Simulation summary

When NaSr4B3N6 (Im-3m) is measured, the volume is 15.48 Å³/atom (diffraction). When NaSr₄B₃N₆ [Im3̄m] is calculated with GGA-PBEsol, the volume is 15 Å³/atom.